First-principles data

v2-sregTM predicts that BaMnAs [P4/nmm] (on the lattice of BaMnP) has an electronic DOS in a window of about ±0.2 eV centered on the Fermi energy of 0.584 states/eV per atom, a spin polarisation in the vicinity of the Fermi level of -28.01 % and a maximum local spin moment of 2.022 Bohr magnetons.
DFT-r2SCAN gives tetragonal AgCu3Ga3 [I4mm, no. 107] an electronic DOS in a window of about ±0.2 eV centered on the Fermi energy of 0.267 states/eV per atom.
GLLB-SC predicts that tetragonal Ti3Pt4Bi4 [I-42m, no. 121] has a me* of 0.34 m0.
AM05 predicts that trigonal InGaAs2 [P3m1, no. 156] has a calculated band gap of 0.00 eV. Experiment gives Ga0.5In0.5As (alloy, F-43m) a band gap of 0.72 eV (polycrystal, 300 K, direct, n = 5e16 to 2.5e18 cm-3, photoconductivity).
DFT-PBEsol predicts that trigonal CaMn2Sb2 [P-3m1, no. 164] (+1% biaxial strain in the (0001) plane) (remark: not the ground state) has an a-axis length of 4.216 Å, a lattice parameter c of 7.518 Å, a crystal density of 5.646 g/cc, a ⟨dNN⟩ of 2.698 Å, a shortest Ca–neighbor distance in the first coordination shell of 3.139 Å and a distance from Ca to its farthest first-shell neighbor of 3.139 Å. Measurements on unstrained CaMn2Sb2 (P-3m1) find a = 4.52, c = 7.456 Å (single crystal, 120 K, single-crystal XRD).
rVV10 predicts that beta-acetonitrile (C2H3N) (+4.5% uniaxial strain along [010]) has a strain energy Es of 0.968 meV atom⁻¹ and a uniaxial stress σ (positive in tension) of 0.678 GPa.
PET-OMAD-S (machine-learned potential) gives tetragonal Pd5TlSb [P4/mmm, no. 123] (remark: without LO-TO splitting) a maximum zone-center phonon frequency (no LO-TO splitting) of 216 cm-1.
DFT-r2SCAN gives orthorhombic PbTi2SnO6 [Amm2, no. 38] (-0.5% uniaxial strain along [100]) a harmonic mean of the directional hole effective masses of 0.604 m0, a strain energy Es of 0.101 meV atom⁻¹ and a uniaxial stress σ (positive in tension) of -0.612 GPa.
DFT-r2SCAN gives rock-salt indium nitride [Fm-3m, no. 225] (remark: without LO-TO splitting) a maximum zone-center phonon frequency (no LO-TO splitting) of 284 cm-1. Experiment gives InN (F-43m) a highest zone-centre phonon of 457 cm⁻¹ (film, Raman scattering).
DFT-PBEsol gives UFeGa5 [P4/mmm] (+1% uniaxial strain along [110]) a strain averaged over the two transverse directions of -0.247 %.
DD-r2SCANH gives C3HClO3 [P21/c] a calculated Eg (direct) of 8.143 eV.
SCAN+rVV10 gives Y2Ag2HfZrS8 [C2/m] a calculated Eg (direct) of 0.867 eV.